Computed values

| crystal | space group | functional | cell volume per atom [Å³/atom] | measured |
|---|---|---|---|---|
| Mg2CrO4 | C2/c | r²SCAN+U | 10.3 | - |
| Y7Au2Se2 | Imm2 | r²SCAN | 26.4 | - |
| Zn3V9O16 | C2 | r²SCAN+U | 10.7 | - |
| Ca2Pd3Ga4Ge | P-4m2 | r²SCAN | 18.9 | - |
| SrTi2N3 | Immm | r²SCAN | 12.5 | - |
| rubidium dititanate | C2/m | r²SCAN | 16.6 | - |
| Pd4Au5 | I4/mmm | r²SCAN | 16.3 | - |
| Tl2SnGeBr6 | P2_1/c | r²SCAN+rVV10 | 32.1 | - |
| Cu6Au2Zn | C2/m | r²SCAN | 13.5 | - |
| Rb2Li2US4 | C2/m | r²SCAN+rVV10 | 24.3 | - |
| NaTiF4 | Pbcn | r²SCAN+U | 13.2 | volume = 13.21 Å³/atom (diffraction) |
| YAc(CN2)3 | R3 | r²SCAN | 17.9 | - |
| SrAu11Ga | C2/m | r²SCAN | 19.2 | - |
| BaP2TeS8 | R-3 | r²SCAN | 23.7 | - |
| Pt2CuIn | P4/mmm | r²SCAN | 15.4 | - |
| Sc4BiSe2 | Cmcm | r²SCAN | 22.7 | - |
| NaCeAgS3 | P2_1/m | r²SCAN | 23.9 | - |
| Ti2IrAuAl2 | P-6m2 | r²SCAN | 15.6 | - |
| Sc2Rh5InGe2 | P4/mbm | r²SCAN | 16.1 | - |
| NbFe4Pd | F-43m | r²SCAN | 13.2 | - |
| Mg2InGa | P4/mmm | r²SCAN | 20.6 | - |
| ScIrH3 | Cmcm | r²SCAN | 8.8 | - |
| Ti4RhIr2 | R-3m | r²SCAN | 16.2 | - |
| NaCl-type terbium antimonide | - | r²SCAN+rVV10 | 29.6 | volume = 29.36 Å³/atom (diffraction) |